First-principles data

Within PBE, the (11-20) surface of In2NP (space group P3m1) (7.6 Å film) is found to have a calculated E_gap of 0.72 eV.
Within PBE, the (100) facet of zirconium titanate (ZrTiO4) (space group I-4m2) (d_slab = 5.8 Å) is found to have a calculated E_gap of 2.59 eV. In experiments on bulk ZrTiO4 (alloy, Pbcn), the band gap is 3.65 eV (diffuse reflectance at room temperature).
Within LDA, rock-salt boron nitride is found to have a calculated E_gap of 1.57 eV. In experiments on BN (phase not stated), the band gap is 6.4 eV (300 K, indirect).
Within PBE, a sheet of 6R-TaSe2 (space group R3m) (3 layers) is found to have a calculated E_gap of 0.00 eV. Experiment gives bulk TaSe2 (2H, P63/mmc) a band gap of 0 eV (a metal, no gap).
Within HSE03, a (010)-oriented Ga3InAl2Sb6 surface (space group Cm) (d_slab = 19.7 Å) is found to have a calculated E_gap of 0.96 eV.
Within PBE, rhodium monoboride (RhB) (space group P63/mmc) is found to have a calculated E_gap of 0.00 eV.
GaAlV2O6 (space group R3) was studied in r2SCAN, where its calculated E_gap equals 0.00 eV.
Within vdW-DF-cx, a (11-20)-oriented RhTi surface (space group R-3m) (d_slab = 10.2 Å) is found to have a calculated E_gap of 0.00 eV. Measurements on bulk RhTi (phase not stated) find a band gap of 0 eV (a metal, no gap).
Within HSE06@PBE, a (0001)-oriented α-quartz silicon dioxide surface (space group P3221) (d_slab = 7.3 Å) is found to have a calculated E_gap of 5.54 eV. In experiments on bulk SiO2 (quartz, P3121), the band gap is 9.0 eV (approximate).
a (100)-oriented Ga3PAs2 surface (space group Imm2) (d_slab = 3.9 Å) was studied in r2SCAN, where its calculated E_gap equals 1.99 eV.
wurtzite germanium carbide (space group P63mc) was studied in PBEsol, where its calculated E_gap equals 2.28 eV.
CsKF2 (space group P4/mmm) was studied in PBEsol, where its calculated E_gap equals 5.05 eV.